Calculated properties

| Crystal | Space group | System | experimental value | Theory | Remark | Result |
|---|---|---|---|---|---|---|
| Ti2AlC MAX phase | - | Pt_Ti, with 25% platinum | - | DFT-PBEsol | - | density of states within about 0.4 eV of the Fermi energy 0.520 states/eV per atom |
| tetragonal ordered IrGa0.2Al0.8 | P4/mmm | neutral V_Ir (site 2 of 3), 40 atoms per supercell | - | DFT (LDA) | - | density of states within about 0.4 eV of the Fermi energy 0.258 states/eV per atom |
| Fe2Co2Ge | R-3m | (0001) surface, 4.1 Å film | - | DFT (LDA) | - | density of states within about 0.2 eV of the Fermi energy 0.852 states/eV per atom; spin polarization near the Fermi level -12.57 %; maximum atom-resolved spin moment 2.846 Bohr magnetons |
| triclinic ordered GaTe0.5S2.5 | P1 | - | - | DFT-r2SCAN | - | lattice constant a 6.350 angstrom; b-axis length 6.398 angstrom |
| rhombohedral nickel monoxide | R-3m | Hf_Ni, 1 in every 14 substituted | undoped NiO (R-3m): band gap 3.5 eV (4 K, optical reflectivity) | mBEEF | doubtful: the moment doesn't fit the electron count, so bands are partly filled on this k-mesh | calculated largest gap near EF 2.221 eV; calculated highest occupied to lowest unoccupied eigenvalue gap 0.000 eV |
| MgAgAs-type ErPtSb | - | (110) surface plane, thickness t = 4.6 Å | - | DFT-r2SCAN | - | work function φ 3.57 eV |
| tetragonal Sr3Co2O4Cl2 | I4/mmm | (101) surface plane, thickness t = 7.6 Å | - | PBEsol+DMFT | - | maximum PM-phase persistent d-shell moment 2.872 Bohr magnetons; largest instantaneous d-electron local moment 2.904 Bohr magnetons |
| tetragonal CaPb | P4/mmm | (110) surface plane, thickness t = 5.0 Å | - | r2SCAN+SOC | - | density of states within about 0.2 eV of the Fermi energy 0.428 states/eV per atom |
| tetragonal HfAu8 | I4/mmm | - | - | MACE-MPA-0 (machine-learned potential) | - | V/N 18.3 Å^3/atom |
| monoclinic Ca2RhGeSn | C2/m | - | - | HSEsol | - | density of states within about 0.2 eV of the Fermi energy 0.311 states/eV per atom |
| monoclinic WInO4 | P2_1/c | - | - | SOGGA | - | density of states within about 0.4 eV of the Fermi energy 0.393 states/eV per atom |
| Ca4Pt2Pd | - | (0001) film, about 8 Å thick (on the ordered crystal's own axes), with Mg for the outermost Ca | - | DFT-HSE06 | - | work function φ 3.45 eV |